When Y$_5$GaAl$_2$Si$_7$ in P$\bar{6}$m2 is calculated with r2SCAN, the calculated electronic band gap is 0.00 eV.

We ran HSE06 on K$_2$LiCuF$_6$ in Fm$\bar{3}$m and found that its calculated electronic band gap is 3.99 eV.

We ran r2SCAN+rVV10 on Cs2CaI4 in I4/mmm and found that its calculated electronic band gap is 4.12 eV.

We ran HSE06 on alpha-BaZr(PO4)2 in C2/m and found that its calculated electronic band gap is 6.17 eV.

When RbMgAlF$_6$ in Imma is calculated with HSE06, the calculated electronic band gap is 8.91 eV.

When BiAuO$_2$ in C2/c is calculated with r2SCAN, the calculated electronic band gap is 0.77 eV.

We ran r2SCAN+rVV10 on sodium tetrathiophosphate in Pmn2$_1$ and found that its calculated electronic band gap is 3.21 eV. When Na3PS4 (P-421c) is measured, the band gap is 4.05 eV (powder, UV-vis diffuse reflectance).

When boron disulfide in Cm is calculated with r2SCAN, the calculated electronic band gap is 2.48 eV.

When LiTl$_2$GaF$_6$ in Fm$\bar{3}$m is calculated with HSE06, the calculated electronic band gap is 5.36 eV.

When Re2C in P63/mmc is calculated with r2SCAN, the calculated electronic band gap is 0.00 eV.

When Cs$_3$Sn$_2$H$_4$F$_7$ in C2/m is calculated with r2SCAN+rVV10, the calculated electronic band gap is 5.44 eV.

When KYGeS4 in P21, no. 4 is calculated with HSE06, the calculated electronic band gap is 3.45 eV. Experimentally, it has a band gap of 3.15 eV.

When SrPd$_2$In$_2$ in I4/mmm is calculated with PBEsol, the calculated electronic band gap is 0.00 eV.

We ran r2SCAN on Re$_3$Pd in P6$_3$/mmc and found that its calculated electronic band gap is 0.00 eV.

We ran r2SCAN+rVV10 on pharmacolite (CaHAsO$_4$·2H$_2$O) and found that its calculated electronic band gap is 5.02 eV.

When GeSi$_2$O$_6$ in P4$_2$/mnm is calculated with r2SCAN, the calculated electronic band gap is 4.70 eV.

When LiYSe$_2$ in R$\bar{3}$m is calculated with HSE06, the calculated electronic band gap is 2.32 eV.

We ran rev-vdW-DF2 on Hg$_3$AsF$_6$ in Immm and found that its calculated electronic band gap is 0.00 eV.

When TiSnF$_6$ in R$\bar{3}$ is calculated with HSE06, the calculated electronic band gap is 3.80 eV.

When LuNbN$_2$ in P6$_3$/mmc is calculated with HSE06, the calculated electronic band gap is 0.66 eV.

We ran r2SCAN on Ca2Pd2Ga in C2/c and found that its calculated electronic band gap is 0.00 eV.

We ran HSE06 on Zn$_4$AlPS$_4$ in I$\bar{4}$ and found that its calculated electronic band gap is 3.21 eV.

When In$_3$NbS$_2$ in P$\bar{6}$m2 is calculated with rev-vdW-DF2, the calculated electronic band gap is 0.00 eV.

We ran r2SCAN on CuNi$_2$O$_4$ in Cmmm and found that its calculated electronic band gap is 0.00 eV.

When Dy2NiAs2 in P63/mmc is calculated with r2SCAN (remark: 4f levels left out), the calculated electronic band gap is 0.00 eV.

When thallous telluride in P6$_3$/mmc is calculated with HSE06+D3, the calculated electronic band gap is 0.00 eV.

When HgSCN in Pnnm is calculated with HSE06, the calculated electronic band gap is 2.53 eV.

When Na2As2SeS3 in P1 is calculated with HSE06, the calculated electronic band gap is 2.00 eV.

We ran HSE06 on aluminum oxide iodide in Pmmn and found that its calculated electronic band gap is 3.09 eV.

We ran r2SCAN+rVV10 on K$_6$PdTe$_2$ in P$\bar{6}$ and found that its calculated electronic band gap is 1.28 eV.

We ran r2SCAN+rVV10 on beryllium polyphosphate in C2 and found that its calculated electronic band gap is 6.49 eV.

We ran HSE06 on PbHBr in P4/nmm and found that its calculated electronic band gap is 1.95 eV.